Simulation summary

[DFT-PBEsol] Ge2STe (space group Cm): V/N = 22.8 Å3/atom
[SevenNet-0 (machine-learned potential)] Li8PbGeO8 (space group Amm2): V/N = 10.7 Å3/atom
[WC] Cd₂MgS₃ (space group P3m1): orientationally averaged effective hole mass (harmonic average) = 0.387 m₀
[PET-MAD-S 1.6 (machine-learned potential)] CuHfN2 (space group P3m1): formation enthalpy = -0.82 eV/atom
[DFT-PBEsol] La₂NiS₆Si (space group P4/mmm), P = 5 GPa: volume change = -4.437 %
[MEAM (force field)] Cu₄Ni (space group C2/m), biaxial ε∥ = -1%, (100) plane: energy relative to the unstrained structure = 1.841 meV/atom, mean in-plane stress σ∥ (positive = tensile) = -2.548 GPa
[DFT-PBEsol] CaO₂Pb (space group P6̄m2): total (electronic + ionic) dielectric constant = 34.7
[rigid-ion Morse (force field)] ordered ZrGe₀.₅Si₀.₅O₄ (space group P4̄m2), biaxial ε∥ = +3%, (100) plane: V/N = 26.0 Å3/atom
[LAK] AsOSbZn (space group P4/nmm), P = 12 GPa: DOS within ~0.2 eV of EF = 0.048 states/eV per atom
[r²SCAN+rVV10] ordered Si₂.₅Ge₀.₅C₂ (space group R3m) (remark: doubtful: it includes the strain energy of another functional's geometry): formation enthalpy = -0.04 eV/atom
[LAK] As₂Cl₂PtZr (space group P2/m) (remark: doubtful: it includes the strain energy of another functional's geometry): formation enthalpy = -0.61 eV/atom
[DFT-PBEsol] AlFPbS₂ (space group P4/mmm): elastic constant C33 = 198.2 GPa, elastic constant C44 = 53.27 GPa
[DFT-PBE] ordered Mg₀.₄Zn₀.₆O (space group R3m): calculated minimum vertical band gap = 1.197 eV; vs observed: Mg0.4Zn0.6O (alloy, wurtzite, P63mc): optical gap = 4.35 eV (film, 298 K, approximate, excitonic absorption edge, barrier layers, optical transmittance)
[DFT (r2SCAN)] HfTiSi2O8 (space group Pmmm): conduction-band effective mass = 0.90 m₀
[PW91] D023 MnPd₃, antiferromagnetic order between adjacent (100) planes (remark: doubtful): DOS within ~0.4 eV of EF = 0.767 states/eV per atom
[DFT (LDA)] MoS₄Zr (space group P6̄m2), biaxial ε∥ = -2.4%, (0001) plane: lowest q = 0 optical phonon frequency ν_opt (minus sign if imaginary) = 26.01 cm^-1
[PW91] ordered Hf₀.₅Ti₀.₅Si₂ (space group Amm2), biaxial ε∥ = -1.5%, (001) plane: DOS within ~0.2 eV of EF = 0.232 states/eV per atom, energy relative to the unstrained structure = 6.497 meV/atom, mean in-plane stress σ∥ (positive = tensile) = -4.601 GPa
[DFT-PBE] BaCu₂O₄Pb (space group Amm2): DOS within ~0.2 eV of EF = 0.190 states/eV per atom
[B3LYP] Sc2SbFeO6 (space group Cm): magnetization M = 0.50 μB per atom
[DFT-PBEsol] PbSnTe₂ (space group R3̄m): calculated Eg = 0.24 eV
[PET-MAD-S 1.6 (machine-learned potential)] Na2AuSn (space group F-43m): V/N = 21.1 Å3/atom
[Vashishta (force field)] 15R-silicon carbide (space group R3m), under uniaxial strain of +0.5% in the [0001] direction: V/N = 10.3 Å3/atom; vs observed: unstrained SiC (P3m1): volume = 10.34 Å³/atom (diffraction)
[DFT-PBEsol] CsCl-type MnZn (remark: not the ground state): magnetization M = 1.40 μB per atom
[DFT-PBE] Mg2ZnO3 (space group C2/c): formation enthalpy = -2.26 eV/atom
[SevenNet-0 (machine-learned potential)] Al₂AsB₂N₃ (space group P3m1) (remark: doubtful: it includes the strain energy of another functional's geometry): formation enthalpy = -0.22 eV/atom
[DFT-PBE] Co₃Pd (space group R3̄m), biaxial ε∥ = -1.5%, (0001) plane: lattice constant a = 2.557 Å, unit-cell edge length c = 25.29 Å, crystal density = 9.858 g/cm³, mean distance to the closest neighbouring atom = 2.489 Å, minimum first-shell coordination distance d_min of Pd = 2.557 Å, longest Pd–X distance (X = first-shell neighbor) = 2.681 Å
[WC] AuGePd₂ (space group Fm3̄m): DOS within ~0.2 eV of EF = 0.580 states/eV per atom, avg. Fermi velocity vF = 6.145 10⁵ m/s
[DFT (LDA)] alpha-manganese telluride, biaxial ε∥ = -1%, (0001) plane (remark: doubtful): DOS within ~0.2 eV of EF = 0.242 states/eV per atom
[DFT (r2SCAN)] chalcopyrite zinc germanium arsenide, biaxial ε∥ = +3%, (001) plane: lattice constant a = 5.844 Å, unit-cell edge length c = 10.89 Å, crystal density = 5.142 g/cm³, mean distance to the closest neighbouring atom = 2.468 Å, minimum first-shell coordination distance d_min of Ge = 2.462 Å, longest Ge–X distance (X = first-shell neighbor) = 2.462 Å; vs observed: unstrained ZnGeAs2 (chalcopyrite, I-42d): a = 5.672, c = 11.153 Å (298 K), density = 5.32 g/cm³
[DFT-PBEsol] ordered CaZr₀.₅Ti₀.₅O₃ (space group Fm3̄m): calculated minimum vertical band gap = 2.449 eV
[DFT-PBEsol] AgSe₂Tl (space group P3m1): crystal density = 6.850 g/cm³, mean distance to the closest neighbouring atom = 2.604 Å, lattice constant a = 4.342 Å, unit-cell edge length c = 6.980 Å, average of the 4 shortest interatomic distances from the Tl site = 2.733 Å
[DFT-PBE] ordered Sc₀.₆Ga₀.₂Al₀.₂N (space group R3m): lowest q = 0 optical phonon frequency ν_opt (minus sign if imaginary) = 98.18 cm^-1, mean high-frequency relative permittivity = 8.991, long-wavelength refractive index n∞ averaged over polarisation directions = 2.998